DFT results

Within DFT-PBE, BN in Fmm2 is found to have a theoretical energy band gap of 3.4 eV. Measurements on BN (phase not stated) find a band gap of 6.4 eV (300 K, indirect).
A freestanding sheet of P2Te2S was studied in DFT-PBE, where its theoretical energy band gap equals 0.7 eV.
Within PBE0, GaIn5As6 in P-4m2 (lattice fixed to that of In5GaSb6) (remark: doubtful: the run may have ended in a false, metastable or unconverged electronic or spin state) is found to have a theoretical energy band gap of 0.5 eV.
HfAl2SrO6 in P4/mmm was studied in DFT-PBEsol, where its theoretical energy band gap equals 2.1 eV.
t-HfO2 ((001) biaxial strain, ε∥ = +2%, ε⊥ = 0) was studied in HSE06@PBE, where its theoretical energy band gap equals 6.3 eV. As measured, HfO2 (phase not stated) has a band gap of 5.6 eV (approximate, gate dielectric).
Within HSE06@PBE, α-LiSiNO is found to have a theoretical energy band gap of 7.0 eV.
cubic K2SiF6 in Fm-3m (+3% biaxial strain in the (001) plane) was studied in B3LYP, where its theoretical energy band gap equals 9.3 eV. Experiment gives unstrained K2SiF6 (Fm-3m) an optical gap of 9.6 eV (powder, 7.3 K, exciton peak in synchrotron VUV luminescence excitation spectrum).
Within WC, rhombohedral perovskite CsGeCl3 is found to have a theoretical energy band gap of 1.0 eV.
Within DFT-HSE06, AlInYN3 in C2/m is found to have a theoretical energy band gap of 2.6 eV.
SnSi5Ge6 in Pmm2 ([100] axis strained uniaxially by -1.5%) was studied in DFT-PBEsol (remark: doubtful: the gap is so narrow that the bands may be crossed or inverted), where its theoretical energy band gap equals 0.0 eV.
Within WC, CdP2 in I4_122 (applied [110]–[001] shear of +3%) is found to have a theoretical energy band gap of 0.7 eV. When unstrained CdP2 (P43212) is measured, the band gap is 2.06 eV (single crystal, 300 K).
TaNbSi2 in Immm was studied in DFT-r2SCAN, where its theoretical energy band gap equals 0.0 eV.
TiSiC2 in P3m1 ([0001] axis strained uniaxially by -3%) was studied in DFT-HSE06, where its theoretical energy band gap equals 2.1 eV.
A freestanding sheet of TiSe2 (-3% equibiaxial in-plane strain) was studied in DFT-r2SCAN, where its theoretical energy band gap equals 0.0 eV.
InSbSTe2 in R3m was studied in GW (G0W0 from PBEsol), where its theoretical energy band gap equals 0.3 eV.
Within vdW-DF-C09, YInN2 in P4/nmm (+1.6% uniaxial strain along [110]) is found to have a theoretical energy band gap of 0.6 eV.
Ti2Te3 in P-31c ([0001] axis strained uniaxially by +1.6%) was studied in r²SCAN+rVV10, where its theoretical energy band gap equals 0.0 eV.
Within HSE06@PBE, Ta3N5 in Cmcm (-3% biaxial strain in the (001) plane, other dimensions held) is found to have a theoretical energy band gap of 2.3 eV.
Within GW (G0W0 from LDA), HfSSe in P2/m (+2.25% (100) biaxial strain) is found to have a theoretical energy band gap of 1.2 eV.
Within DFT-PBE, ZnMnCd2Se4 in Cm is found to have a theoretical energy band gap of 0.3 eV.
Within DFT-HSE06, GeSi2O6 in C222 is found to have a theoretical energy band gap of 6.5 eV.
Within HSE06@PBE, Hf2SrBaO6 in P4/mmm (-1.5% (001) biaxial strain) is found to have a theoretical energy band gap of 5.4 eV.
beta-Na3SbS4 ([111] axis strained uniaxially by -2%) was studied in HSE06@PBE, where its theoretical energy band gap equals 3.0 eV.
K2As2SnS6 in P-3 was studied in GW (G0W0 from PBE), where its theoretical energy band gap equals 2.2 eV. Experimentally, it has a band gap of 1.89 eV (powder, diffuse reflectance).